Simulation summary

diplatinum silicide (Pt2Si) (I4/mmm) was studied in DFT (r2SCAN), where its resistivity ρ at 300 K equals 4.2 μΩ·cm. Experimentally, Pt2Si (I4/mmm) has a resistivity of 35.2 μΩ cm (film, 295 K, four-point probe). cadmium diphosphide (CdP2) (I4122) (temp. 600 K) was studied in DFT (r2SCAN), where its grain-interior phonon thermal conductivity parallel to a at 100 nm grain size equals 1.2 W/(m K), its b-axis lattice thermal conductivity of a single 100 nm grain equals 1.2 W/(m K) and its lattice contribution to the thermal conductivity along c within one grain of size 100 nm equals 2.3 W/(m K). As3CsO8 (C2/c) was studied in DFT (r2SCAN) (remark: without LO-TO splitting), where its top zone-centre optical mode equals 874 cm-1. LaO6ScTe (P-31c) was studied in DFT (r2SCAN), where its La root mean square displacement (1D RMSD) at 298 K equals 0.081 Å, its Sc root mean square displacement (1D RMSD) at 298 K equals 0.076 Å, its Te root mean square displacement (1D RMSD) at 298 K equals 0.063 Å and its O root mean square displacement (1D RMSD) at 298 K equals 0.090 Å. Within DFT (r2SCAN), As3Ga5S3 (Pmm2) (remark: signs depend on the cell's orientation) is found to have a r51 (ionic) of 0.29 pm/V, a r23 (ionic) of -0.57 pm/V, a r42 (ionic) of -0.51 pm/V, a r13 (ionic) of 0.46 pm/V and a r33 (ionic) of -0.04 pm/V. Within DFT (r2SCAN), BaH2O14P4Si (P-1) is found to have a wavenumber of the most intense infrared band of 2732 cm-1, a highest infrared intensity among the vibrational modes of 7505 km/mol, a ΣI_IR of 23398 km/mol and a highest infrared-active longitudinal optical mode frequency of 2837 cm-1. CsCl-type OsTi was studied in HSE06+SOC, where its intrinsic carrier concentration n_i at T = 300 K equals 1.2e+21 cm^-3, its intrinsic carrier concentration n_i at T = 600 K equals 1.3e+21 cm^-3 and its intrinsic carrier concentration n_i at T = 900 K equals 1.3e+21 cm^-3. O8TiV3 (Cc) was studied in r2SCAN+U and HSE06, where its elastic stiffness constant C11 equals 247 GPa, its elastic stiffness constant C12 equals 110 GPa, its elastic stiffness constant C13 equals 153 GPa, its elastic stiffness constant C22 equals 248 GPa, its elastic stiffness constant C23 equals 122 GPa and its elastic stiffness constant C33 equals 266 GPa. Within r2SCAN+SOC, electrons in Cd2SeS (P-4m2) is found to have a maximum power factor per unit relaxation time (PF/τ) at 300 K of 1.4 ×10¹⁰ W/(m K² s), a maximum power factor per unit relaxation time (PF/τ) at 600 K of 3.8 ×10¹⁰ W/(m K² s) and a maximum power factor per unit relaxation time (PF/τ) at 900 K of 6.9 ×10¹⁰ W/(m K² s). CdCu2GeSTe3 (Cm) was studied in r2SCAN+SOC (remark: The undoped crystal's own electrons and holes change the coefficient by 10 μV/K or more up to 10¹⁸ per cm³ at 300 K, up to 10¹⁹ at 600 K and up to 10²⁰ at 900 K, and the second set's often at heavier doping and lower temperature too. Those values, of which some even have their sign reversed, hang on the gap, and on giving electrons and holes the same relaxation time. r2SCAN usually makes a gap too narrow. HSE06 gives these bands a gap of 0.66 eV), where its undoped electrical conductivity over relaxation time at 300 K equals 0.050 ×10¹⁸ per Ω m s, its undoped electrical conductivity over relaxation time at 600 K equals 0.60 ×10¹⁸ per Ω m s and its undoped electrical conductivity over relaxation time at 900 K equals 1.9 ×10¹⁸ per Ω m s. CdO6Sr2U (P21/c) was studied in DFT (r2SCAN), where its average vibrational frequency of the strontium atoms equals 130 cm-1, its average vibrational frequency of the cadmium atoms equals 133 cm-1, its average vibrational frequency of the uranium atoms equals 170 cm-1 and its average vibrational frequency of the oxygen atoms equals 353 cm-1. Within r2SCAN+rVV10, Fe2RbSe3 (Cmcm) is found to have an average self-force constant of Rb of 21 N/m, an average self-force constant of Fe of 166 N/m and an average self-force constant of Se of 118 N/m. AgCuO4Pt (C2/m) was studied in DFT (r2SCAN), where its phonon band center equals 340 cm-1, its Debye temperature Θ_D based on the mean phonon frequency ⟨ω⟩ equals 653 K, its largest frequency gap in the phonon band structure equals 0 cm-1, its zero-point energy equals 63.3 meV/atom and its specific isochoric heat capacity c_v at T = 298 K equals 0.315 kJ/(kg K). Within r2SCAN+rVV10, Nb2PtSe2S4 (C2/m) (at 600 K) (remark: metallic, and in good metals electrons carry most of the heat; the lattice part leaves out scattering by electrons, so may be too high) is found to have a lattice thermal conductivity along the a axis of 1.2 W/(m K), a phonon thermal conductivity along b of 12 W/(m K) and a LTC along the c-axis of 4.9 W/(m K). Within r2SCAN+rVV10, Al2SeTe2 (Imm2) is found to have a Se a-axis RMS displacement at 298 K of 0.161 Å, a u_rms(Se) along b at 298 K of 0.110 Å and an rms thermal displacement of Se atoms parallel to c at 298 K of 0.105 Å. AlIrO6Sc (P-31c) (temp. 600 K) was studied in DFT (r2SCAN), where its 50% thermal conductivity accumulation frequency equals 74 cm-1 and its 90% thermal conductivity accumulation frequency equals 202 cm-1.